DFT results

crystal; symmetry; case; functional; remark; maximum zone-center phonon frequency (no LO-TO splitting) [cm^-1]; lab value
LaRhP; I41md; -0.8% uniaxial strain along [110]; DFT (r2SCAN); without LO-TO splitting; 317; -
Pb5SeTe4; C2/m; -; PET-OMat-S (machine-learned potential); without LO-TO splitting; 107; -
CsRb2InBr4; P2/m; uniaxial ε_[010] = +3.6%, ε⊥ = 0; DFT (r2SCAN); without LO-TO splitting; 101; -
Ti2VMoSi4; Pmm2; -; PET-OMat-S (machine-learned potential); without LO-TO splitting; 422; -
CsAgPo; P4/nmm; under biaxial strain of +1% in the (001) plane; CAM-B3LYP+SOC; without LO-TO splitting; 80; -
Ba4Hf3PbO12; P4/mmm; -; DFT (r2SCAN); without LO-TO splitting; 738; -
Ti4NiPd; P4/mmm; -; DFT (PBEsol); without LO-TO splitting; 321; -
Y2InSbO7; Ama2; -; DFT (r2SCAN); without LO-TO splitting; 814; -
BeBr2; Ibam; -; r²SCAN+D3(BJ); without LO-TO splitting; 598; highest zone-centre phonon = 585 cm⁻¹ (powder, Raman spectroscopy)
YScAl2N4; P4mm; -; LC-ωPBE; without LO-TO splitting; 869; -
GeSi2; Imma; 6 GPa; DFT (PBEsol); without LO-TO splitting; 530; -
K4Sr4AsPBi2; I4mm; -; DFT (r2SCAN); without LO-TO splitting; 191; -
SnN; P-62m; -; DFT (PBEsol); without LO-TO splitting; 407; -
LaCu2HgSi; I4mm; cell parameters taken from LaZn2HgSi; DFT (PBEsol); without LO-TO splitting; 303; -
K2ThCu2S4; C2/m; +1% biaxial strain in the (100) plane; DFT (r2SCAN); without LO-TO splitting; 310; -
Rb2SnBrI3; Immm; -; r²SCAN+D3(BJ)-ATM; without LO-TO splitting; 106; -